Computed values

When TaMoN2 (space group P3m1, no. 156) is calculated with DFT-PBE, the density ρ is 10.00 g/cm^3, the avg. NN distance rNN is 1.972 Å, the unit cell dimension a is 3.107 Å, the lattice parameter c is 12.11 Å and the average distance from the Mo site to its 4 nearest neighbors is 2.039 Å.
We ran DFT-r2SCAN on Ir3Al (space group Pm-3m, no. 221) and found that its density ρ is 17.74 g/cm^3, its avg. NN distance rNN is 2.713 Å, its unit cell dimension a is 3.837 Å and its average distance from the Al site to its 12 nearest neighbors is 2.713 Å.
We ran DFT-PBEsol on Ta7Co6 mu phase and found that its density ρ is 14.87 g/cm^3, its avg. NN distance rNN is 2.532 Å, its unit cell dimension a is 4.909 Å, its lattice parameter c is 26.00 Å and its mean first-shell distance at the Ta site is 2.816 Å.
We ran DFT-PBE on B2 RuAl (space group Pm-3m) (+1.2% uniaxial strain along [110]) and found that its density ρ is 7.801 g/cm^3, its avg. NN distance rNN is 2.595 Å, its shortest Ru–X distance (X in the first shell) is 2.595 Å, its distance from Ru to its farthest first-shell neighbor is 2.618 Å and its mean transverse strain ε_trans is -0.309 %. In the lab, unstrained RuAl (B2, Pm-3m) shows a density of 7.95 g/cm³.
We ran DFT-r2SCAN on AlGa3O6 (space group R-3) and found that its density ρ is 5.864 g/cm^3, its avg. NN distance rNN is 1.903 Å, its unit cell dimension a is 4.936 Å, its lattice parameter c is 26.75 Å and its average distance from the Ga site to its 6 nearest neighbors is 2.000 Å.
We ran DFT-PBEsol on MgScLuO4 (space group I4mm, no. 107) and found that its density ρ is 6.644 g/cm^3, its avg. NN distance rNN is 1.922 Å, its unit cell dimension a is 3.718 Å, its lattice parameter c is 11.14 Å and its mean first-shell distance at the Sc site is 1.912 Å.
When ScH2F (space group P4/mmm) is calculated with DFT-PBE, the density ρ is 1.778 g/cm^3, the avg. NN distance rNN is 1.969 Å, the unit cell dimension a is 3.901 Å, the lattice parameter c is 4.050 Å and the average distance from the Sc site to its 4 nearest neighbors is 1.951 Å.
When WMnFe4 (space group P63mc, no. 186) is calculated with DFT-PBEsol, the density ρ is 11.29 g/cm^3, the avg. NN distance rNN is 2.383 Å, the unit cell dimension a is 4.581 Å, the lattice parameter c is 7.485 Å and the average distance from the W site to its 16 nearest neighbors is 2.716 Å.
When PbPSe3 (space group P21/c, no. 14) is calculated with DFT-PBE, the density ρ is 5.753 g/cm^3, the avg. NN distance rNN is 2.399 Å, the unit cell dimension a is 7.152 Å, the b lattice parameter is 7.812 Å, the lattice parameter c is 11.95 Å and the angle β between the conventional lattice vectors a and c is 124.7 °. As measured, PbPSe3 (P21/c) has a density of 6.14 g/cm³ and a = 6.91, b = 7.66, c = 11.819 Å (on the paper's own axes).
When Be2TeS (space group P-4m2) is calculated with DFT-PBE, the density ρ is 4.008 g/cm^3, the avg. NN distance rNN is 2.238 Å, the unit cell dimension a is 3.739 Å, the lattice parameter c is 5.265 Å and the average distance from the Be site to its 4 nearest neighbors is 2.292 Å.
When L12 TaCo3 is calculated with DFT-PBEsol, the density ρ is 12.87 g/cm^3, the avg. NN distance rNN is 2.537 Å, the unit cell dimension a is 3.587 Å and the average distance from the Co site to its 12 nearest neighbors is 2.537 Å. When it is measured, the density is 12.25 g/cm³ (α, Cu3Au type, X-ray density, metastable phase, X-ray diffraction) and a = 3.647 Å (α, Cu3Au type, metastable phase, X-ray diffraction).
We ran DFT-PBEsol on MgSnO3 (space group C2/m, no. 12) and found that its density ρ is 5.367 g/cm^3, its avg. NN distance rNN is 2.005 Å, its unit cell dimension a is 11.48 Å, its b lattice parameter is 3.176 Å, its lattice parameter c is 6.801 Å and its angle β between the conventional lattice vectors a and c is 107.6 °.
When NaAgSe (space group Pmmm) (at 15 GPa) is calculated with DFT-PBEsol, the density ρ is 5.529 g/cm^3, the avg. NN distance rNN is 2.490 Å and the average distance from the Na site to its 2 nearest neighbors is 2.474 Å.
We ran DFT-PBE on ZrMoN2 (space group P-6m2) and found that its density ρ is 8.111 g/cm^3, its avg. NN distance rNN is 2.197 Å, its unit cell dimension a is 3.002 Å, its lattice parameter c is 5.645 Å and its average distance from the Zr site to its 6 nearest neighbors is 2.317 Å.
We ran DFT-r2SCAN on Mg2TlGa (space group F-43m, no. 216) and found that its density ρ is 5.938 g/cm^3, its avg. NN distance rNN is 3.083 Å, its unit cell dimension a is 7.120 Å and its average distance from the Ga site to its 8 nearest neighbors is 3.083 Å.
When AuCu3-type ScIn3 (space group Pm-3m) is calculated with DFT-PBEsol, the density ρ is 7.319 g/cm^3, the avg. NN distance rNN is 3.149 Å, the unit cell dimension a is 4.454 Å and the average distance from the Sc site to its 12 nearest neighbors is 3.149 Å. In the lab, it shows a = 4.477 Å (Cu3Au type).